Simulation summary

| compound | symmetry | system | method | result | experiment |
|---|---|---|---|---|---|
| Zn2SSe | P-4m2 | +1.5% biaxial strain in the (110) plane, other dimensions held | PBE+D3(BJ) | electron effective mass 0.13 m_0 | - |
| Bi4Si3O12 | I-43d | -1.6% uniaxial strain along [001] | DFT (PBEsol) | calculated energy gap 3.96 eV | unstrained Bi4Si3O12 (I-43d): optical gap = 4.35 eV (single crystal, transmission cut-off wavelength) |
| monoclinic BiSbTe₃ | P2₁/m, #11 | - | PBE+D3(BJ) | energy difference ΔE with respect to the P2/m ordered configuration -0.787 meV/atom | - |
| cubic AgNbO₃ | Fd3̄m, #227 | - | r2SCAN+D3(BJ) | average volume per atom 14.0 Å³/atom | AgNbO3 (Pbcm): volume = 12.15 Å³/atom (292 K, diffraction) |